Simulation summary

Within HISS+SOC, Ag<sub>2</sub>MgSiSe<sub>4</sub> [I-42m] is found to have a volume per atom of 25.1 Å^3/atom.
Ca<sub>2</sub>SrNa<sub>3</sub>AsSb<sub>2</sub> [Amm2] was studied in PET-OMat-S (machine-learned potential), where its volume per atom equals 28.9 Å^3/atom.
Sn<sub>5</sub>Mg [R32] was studied in DFT-PBEsol, where its volume per atom equals 25.4 Å^3/atom.
ZnAgIn [P-6m2] was studied in vdW-DF3-opt2, where its volume per atom equals 19.5 Å^3/atom.
In<sub>4</sub>GaAsN<sub>4</sub> [Cm] was studied in DFT-r2SCAN, where its volume per atom equals 16.6 Å^3/atom.
When AgAlS2 (P3m1) is measured, the volume is 18.14 Å³/atom (diffraction). Within DFT-PBEsol, AgAlS2 [P-4m2] is found to have a volume per atom of 20.7 Å^3/atom.
As measured, PtK2S2 (Immm) at ambient pressure has a volume of 23.82 Å³/atom (diffraction). PtK<sub>2</sub>S<sub>2</sub> [Cmc2<sub>1</sub>] (pressure: 2 GPa) was studied in AM05, where its volume per atom equals 23.5 Å^3/atom.
Experimentally, unstrained Mo (Im-3m) has a volume of 15.59 Å³/atom (diffraction). Mo [Im-3m] (+1.5% uniaxial strain along [001]) was studied in LAK, where its volume per atom equals 16.5 Å^3/atom.
GaIr<sub>2</sub>Hf [I4/mmm] (biaxial ε<sub>∥</sub> = -1.6%, (001) plane) was studied in DFT-HSE06, where its volume per atom equals 15.3 Å^3/atom.
Within r²SCAN-L, Hf<sub>2</sub>GeN [P6<sub>3</sub>/mmc] (biaxial ε<sub>∥</sub> = -2.4%, (0001) plane) is found to have a volume per atom of 14.9 Å^3/atom.
Within DFT-PBEsol, Fe<sub>2</sub>Sr<sub>2</sub>OSe<sub>2</sub>F<sub>2</sub> [I4/mmm] is found to have a volume per atom of 16.6 Å^3/atom.
As measured, CuBa2TeO6 (I4/m) has a volume of 13.50 Å³/atom (diffraction). Within HSEsol, CuBa<sub>2</sub>TeO<sub>6</sub> [I4/mmm] is found to have a volume per atom of 13.1 Å^3/atom.